Q: What does PET-OMat-S+D3(BJ) (machine-learned potential) give for ordered Ge₁.₅Sn₁.₅N₄ (Pm, #6)?
A: The lowest optical phonon frequency at Γ (imaginary shown as negative) is -84.57 cm^-1.

Q: What does DFT (PBE) give for CoFe (P4/nmm, #129)?
A: The magnetization M is 2.0 μB per atom.
In the lab, CoFe (CuZn type, Pm-3m) shows a saturation moment per atom of 2.35 μB (0 K, ordered state).

Task: estimate the DFT (PBE) result for Ga₂Al₃P₂As₃ (Cm, #8).
Answer: mean atomic volume 22 Å^3/atom

Q: What does DFT (PBE) give for GeBi₂As₂I₂ (R-3m, #166)?
A: The calculated smallest direct gap is 0.183 eV.

Q: What does DFT (PBEsol) give for In₆GaAlP₈ (Pm, #6)?
A: The mean distance between the P site and its first-shell neighbors is 2.499 Å.

Q: What does DFT-LDA give for Cd₂Hg₂S₃Se (P3m1, #156) (-1% biaxial strain in the (10-10) plane)?
A: The E(ε) − E(0) is 1.091 meV per atom and the mean biaxial stress (tension positive) is -0.698 GPa.

Task: estimate the DFT (PBEsol) result for ordered Ge₀.₁Si₀.₉ (Cm, #8) (at 3 GPa).
Answer: mean atomic volume 20 Å^3/atom

Q: What does LDA+SOC give for 1T-PtSe2 (P-3m1)?
A: The DOS near E_F (about ±0.2 eV) is 0.259 states/eV per atom.

Task: estimate the PET-MAD-S 1.6 (machine-learned potential) result for Na₂LiSb₃S₆ (P2/m, #10).
Answer: bulk modulus B 61 GPa

Q: What does PET-OMat-S (machine-learned potential) give for In3GaPSb2As (Pmm2) (-3% uniaxial strain along [001])?
A: The lowest optical phonon frequency at Γ (imaginary shown as negative) is 43.86 cm^-1.

Q: What does GFN1-xTB (tight binding) give for Ga₅AlP₆ (Cm, #8) (+1.5% shear strain between [001] and [010])?
A: The E(ε) − E(0) is 0.641 meV per atom and the shear stress is 0.625 GPa.

Q: What does DFT (PBEsol) give for Cs₄SnGeCl₁₂ (R-3m, #166)?
A: The formation enthalpy is -1.6 eV/atom.

Task: estimate the MACE-MPA-0 (machine-learned potential) result for α-germanium(IV) nitride.
Answer: formation enthalpy -0.1 eV/atom
Measurements on Ge3N4 (phase not stated) find a formation enthalpy of -68.2 kJ/mol (298 K).

Task: estimate the DFT (PBEsol) result for BiNbO4 (Pnna).
Answer: mean atomic volume 14 Å^3/atom
As measured, it has a volume of 13.83 Å³/atom (diffraction).

Q: What does DFT (PBEsol) give for cubic perovskite BaRuO3 (Pm-3m)?
A: The mean atomic volume is 13 Å^3/atom.
In the lab, BaRuO3 (R-3m) shows a volume of 13.78 Å³/atom (diffraction).

Task: estimate the DFT-LDA result for In₄TeSe₂S (P3m1, #156) (remark: doubtful: the gap is so narrow that the bands may be crossed or inverted).
Answer: calculated E_g 0.1 eV